{"compound": "chalcopyrite silver gallium sulfide", "method": "r2SCAN", "computed maximum bandgap in the neighbourhood of the Fermi energy [eV]": 1.542, "computed occupied-unoccupied gap [eV]": 1.542, "lab value": "band gap 2.55 eV (chalcopyrite)"}
{"compound": "(0 1 0)-oriented Ca₂MgPd₂ surface", "space_group": "Immm, orthorhombic", "system": "11.7 Å thin film", "method": "PBEsol", "work function φ [eV]": 3.34}
{"compound": "tantalum diselenide", "space_group": "R3̄m, rhombohedral", "system": "isolated sheet, 1-layer", "method": "r²SCAN+D3(BJ)", "work function φ [eV]": 4.73, "lab value": "TaSe2 (P63/mmc): work function 5.5 eV (film, 4 layers, in-situ ultraviolet photoemission)"}
{"compound": "(0 0 1)-oriented LiCrGe₂O₆ surface", "space_group": "C2/c, monoclinic", "system": "10.2 Å thin film", "method": "PBEsol", "EA [eV]": 5.17}
{"compound": "Al4PAsSb2", "space_group": "P3m1", "system": "(11-20) surface, 10.3 Å film", "method": "HSE06", "EA [eV]": 3.72}
{"compound": "silver nitrate", "space_group": "R3̄c, rhombohedral", "system": "Hg_Ag, 1/6 substitution", "method": "PBEsol", "energy of substitution [eV]": 0.69}
{"compound": "SnGe₅Si₅C", "space_group": "Cm, monoclinic", "method": "r2SCAN", "volume per atom [Å³/atom]": 20.5}
{"compound": "NbTiS₂Se₂", "space_group": "C2/m, monoclinic", "method": "rMS-RPBEl", "N(E) within ~0.4 eV of EF [states/eV per atom]": 0.438}
{"compound": "(1 0 0)-oriented ordered In₀.₈Ga₀.₂P₀.₈As₀.₂ surface", "space_group": "Imm2, orthorhombic", "system": "4.1 Å thin film", "method": "LDA", "remark": "doubtful: it includes the strain energy of another functional's geometry", "surface energy [J/m²]": 0.64}
{"compound": "scheelite-type calcium molybdate", "space_group": "I4₁/a, tetragonal", "method": "mBEEF", "volume per atom [Å³/atom]": 13.5, "lab value": "volume 12.99 Å³/atom (298 K, diffraction)"}
{"compound": "Sr₂Cu₄AlGe₃", "space_group": "C222, orthorhombic", "system": "Li_Cu (site 3 of 3), 1/12 substitution", "method": "HSE06", "energy of substitution [eV]": 0.23}
{"compound": "ordered K₀.₅Rb₀.₅AgO₂", "space_group": "Amm2, orthorhombic", "method": "PBEsol", "Hill-averaged shear modulus GH [GPa]": 13.85, "polycrystalline Young's modulus (Hill) [GPa]": 36.27, "frequency of the highest optical mode at Γ in the computed cell [cm-1]": 591.5, "mixing enthalpy with respect to Cmcm RbAgO₂ and Cmcm KAgO₂ [meV/atom]": 4.387, "VRH Poisson's ratio": 0.309, "aggregate compressional wave velocity VP [km/s]": 3.454}
{"compound": "Pt₃NiAl₅", "space_group": "P3m1, trigonal", "system": "Ga_Al (site 4 of 5), 1/20 substitution", "method": "MS-PBEl", "N(E) within ~0.4 eV of EF [states/eV per atom]": 0.522}
{"compound": "(112̄0)-oriented ordered CdS₀.₂Te₀.₈ surface", "space_group": "R3m, rhombohedral", "system": "6.8 Å thin film", "method": "LDA", "EA [eV]": 4.08}
{"compound": "(0 1 0)-oriented Co₄Pt₃Ni surface", "space_group": "Immm, orthorhombic", "system": "7.5 Å thin film", "method": "HISS", "remark": "doubtful: it includes the strain energy of another functional's geometry", "surface energy [J/m²]": 1.72}
{"compound": "La₃Pd₂Ag", "space_group": "R3̄c, rhombohedral", "method": "r2SCAN", "unit-cell parameter a [Å]": 7.778, "c lattice constant [Å]": 19.66, "density [g/cc]": 7.134, "average nearest-neighbor distance ⟨dNN⟩ [Å]": 2.925, "minimum interatomic distance [Å]": 2.832}